DFT results

MnCo₃Pt₂Ni₂ (space group P-4m2), at a pressure of 4 GPa
functional: r2SCAN
density of states within about 0.2 eV of the Fermi level: 0.560 states/eV per atom
spin polarisation near the Fermi level: -50.71 %
largest spin moment on one atom: 3.732 μB

ZrZnInAl (space group Pmmm)
functional: PBEsol
density of states within about 0.2 eV of the Fermi level: 0.260 states/eV per atom
mean Fermi velocity: 8.019 10⁵ m/s
shear modulus (Hill average): 68.27 GPa
Young's modulus (Hill average): 168.2 GPa
Poisson's ratio (Hill average): 0.232
longitudinal speed of sound in a polycrystal: 5.330 km/s

IrPdGe (space group P4/nmm), biaxial ε_∥ = +2%, (100) plane
functional: r2SCAN
density of states within about 0.2 eV of the Fermi level: 0.606 states/eV per atom
mean in-plane stress, positive in tension: 4.146 GPa

IrRhSi2 (space group P21/m), -1% biaxial strain in the (010) plane
functional: SCAN
remark: doubtful: the average over energy may be far from the value at the Fermi level itself, and can even change the other way
density of states within about 0.2 eV of the Fermi level: 0.353 states/eV per atom

V₃W₂Al (space group P4/mmm)
functional: PBEsol
density of states within about 0.2 eV of the Fermi level: 0.751 states/eV per atom
shear modulus (Hill average): 87.25 GPa
Young's modulus (Hill average): 230.0 GPa
elastic constant C11: 358.3 GPa
elastic constant C12: 158.3 GPa
elastic constant C13: 136.9 GPa

Pd₈AgAu (space group P2/m)
functional: r2SCAN
density of states within about 0.2 eV of the Fermi level: 1.645 states/eV per atom

UPd₄Al (space group F-43m)
functional: rVV10
remark: doubtful: a missing or small moment may come from starting with too little spin, or none
density of states within about 0.2 eV of the Fermi level: 2.757 states/eV per atom

LaIrZn (space group P-62m)
functional: LDA (VWN)
density of states within about 0.2 eV of the Fermi level: 0.480 states/eV per atom

MnMgGe (space group I4mm)
functional: PBEsol
density of states within about 0.2 eV of the Fermi level: 0.398 states/eV per atom
mean Fermi velocity: 1.575 10⁵ m/s
spin polarisation near the Fermi level: -69.17 %
largest spin moment on one atom: 1.001 μB
experiment: MnMgGe (P4/nmm): ordered moment = 3.3 μB (for Mn, give or take 0.1, if the moments lie in the basal plane, at 2 K, by neutron diffraction)

Sn₆SiC (space group P3m1)
functional: LDA+SOC
density of states within about 0.2 eV of the Fermi level: 0.285 states/eV per atom

ScNiCuAl (space group P-3m1)
functional: r2SCAN+rVV10
density of states within about 0.2 eV of the Fermi level: 0.566 states/eV per atom

Ni₂Pd₂Cu (space group Cmcm)
functional: HSE06
remark: doubtful: the cell isn't fully relaxed
density of states within about 0.2 eV of the Fermi level: 0.241 states/eV per atom
spin polarisation near the Fermi level: -9.14 %
largest spin moment on one atom: 1.003 μB

V₂Pd₃Pt₃ (space group Fmmm)
functional: r2SCAN+rVV10
density of states within about 0.2 eV of the Fermi level: 0.900 states/eV per atom
spin polarisation near the Fermi level: 67.33 %
largest spin moment on one atom: 1.681 μB

ZrMg₂Ga (space group I4/mmm)
functional: r2SCAN
density of states within about 0.2 eV of the Fermi level: 0.880 states/eV per atom
mean Fermi velocity: 3.504 10⁵ m/s

elemental iodine (I) (space group I4/mmm), at a pressure of 2 GPa
functional: r2SCAN
density of states within about 0.2 eV of the Fermi level: 0.455 states/eV per atom
mean Fermi velocity: 13.28 10⁵ m/s

Ca₄Zn₂Al (space group R-3m)
functional: mBEEF
density of states within about 0.2 eV of the Fermi level: 0.700 states/eV per atom